Task: estimate the r²SCAN result for Sc15IrMo8O48 (space group Fmm2).
Answer: net magnetization 0.00 μB/atom

Task: estimate the the study of doping limits (r2SCAN+rVV10, against HSE06's band edges) result for Cd4TeS3 (space group #121).
Answer: p-type doping limit above the VBM 0.04 eV and EC − EF at the n-type doping limit -0.73 eV

Q: What does r²SCAN give for a (11-20)-oriented Sr9Ca17BeO27 surface (space group #160)?
A: The specific surface energy is 1.44 J/m².

Task: estimate the r²SCAN result for spinel magnesium gallate.
Answer: high-frequency dielectric constant ε∞ (r2SCAN) 3.44

Q: What does r²SCAN give for K3AuSn4 (space group Pmmn)?
A: The formation energy of the most stable exchange antisite pair is 1.30 eV.

Task: estimate the HSE06 result for CeHf3O8 (space group P-1).
Answer: heat of formation -3.54 eV per atom

Q: What does r²SCAN give for a (210)-oriented Hf2MoIn surface (space group #225)?
A: The specific surface energy is 2.02 J/m².

Task: estimate the r2SCAN+rVV10 result for realgar (As4S4) (space group P21/c).
Answer: volume 25.0 Å3/atom
In experiments on As4S4 (P21/c), the volume is 24.95 Å³/atom (293 K, diffraction).

Q: What does r²SCAN give for Ba3SrTi4O12 (space group #107)?
A: The volume is 12.7 Å3/atom.

Q: What does r2SCAN, against HSE06's band edges give for O on Zr's site in Er4Zr3O12 (space group P-1) (remark: 4f levels left out)?
A: The position of the defect's donor level below E_CBM is 4.50 eV, the acceptor level position above Ev is 1.34 eV and the distance of the deepest charge transition level from the closer band edge is 2.71 eV.

Q: What does r²SCAN give for Ra2Mg(PO4)2 (space group #14)?
A: The theoretical VBM–CBM gap is 4.97 eV.

Task: estimate the r2SCANh result for Zn8AlO5(BO3)2(OH)3 (space group #5).
Answer: theoretical VBM–CBM gap 3.89 eV